Calculated properties

OsO₂F₄ (P6₁) was studied in r2SCAN+D3(BJ), where its V/N equals 13.4 A^3/atom.
Within PBEsol, Ba₃HfZr₂Sb₆ (C2/m) is found to have a V/N of 31.0 A^3/atom.
Within LDA, C8H6I4 (P-1) (at 6 GPa) is found to have a V/N of 12.6 A^3/atom.
UPd₅Al₂ (I4/mmm) ((110) biaxial strain, ε = +2.25%) was studied in PBEsol, where its V/N equals 16.0 A^3/atom.
TiAsTe4 (P2/m) was studied in r2SCAN+D3(BJ), where its V/N equals 28.3 A^3/atom.
Within HSE06, Rb₂CdSi (Cmcm) is found to have a V/N of 37.6 A^3/atom.
Within PBEsol, CuGeSbSe (R3m) is found to have a V/N of 24.0 A^3/atom.
Within PBEsol, V₆RhGa (Pm3̄) ((110) biaxial strain, ε = -2.25%) is found to have a V/N of 12.8 A^3/atom.
UAsSe (I4/mmm) was studied in r²SCAN, where its V/N equals 23.1 A^3/atom. As measured, UAsSe (P4/nmm) has a volume of 22.11 Å³/atom (diffraction).
Within PBEsol, Be₆CdHgSe₈ (F4̄3m) is found to have a V/N of 19.6 A^3/atom.
Within rev-vdW-DF2, Hf₄PtSe₆Te₄ (P3m1) is found to have a V/N of 26.3 A^3/atom.
YMn₃Ga₉ (C2/m) (uniaxial strain ε = +3% along [001]) was studied in PBEsol, where its V/N equals 15.2 A^3/atom.
Within r²SCAN, LaTiNi₂Ge₂ (P3̄m1) ((0001) biaxial strain, ε = +3%) is found to have a V/N of 18.0 A^3/atom.
Cr2InC (P63/mmc) was studied in PBEsol, where its V/N equals 12.3 A^3/atom.
AgCuHgGeS₄ (I4̄) (uniaxial strain ε = -2% along [100]) was studied in HSE06, where its V/N equals 21.6 A^3/atom.
Within PBEsol, Sr₂Ni₂As₂N (C2/m) is found to have a V/N of 18.2 A^3/atom.
KBaSb (F4̄3m) was studied in HSE06, where its V/N equals 46.7 A^3/atom.
In₃Al₃P₄As₂ (P3m1) ((0001) biaxial strain, ε = +2%) was studied in MS0, where its V/N equals 24.7 A^3/atom.
BiInS₃ (R3m) was studied in r2SCAN+D4, where its V/N equals 24.4 A^3/atom.
tetragonal AgGaS₂ was studied in mBEEF, where its V/N equals 21.8 A^3/atom. When AgGaS2 (I-42d) is measured, the volume is 21.15 Å³/atom (diffraction).
CdSnMg₂Te₄ (I4̄) was studied in LDA, where its V/N equals 34.8 A^3/atom.
C₆H₄F₈N₂O₆ (P1̄) was studied in r2SCAN+rVV10, where its V/N equals 10.1 A^3/atom. Experiment gives it a volume of 11.69 Å³/atom (293 K, diffraction).
Within MS0, Sc2S (P63mc) (at 2 GPa) is found to have a V/N of 20.4 A^3/atom.
RuPN (Cm) was studied in PET-OMat-S (machine-learned potential), where its V/N equals 11.7 A^3/atom.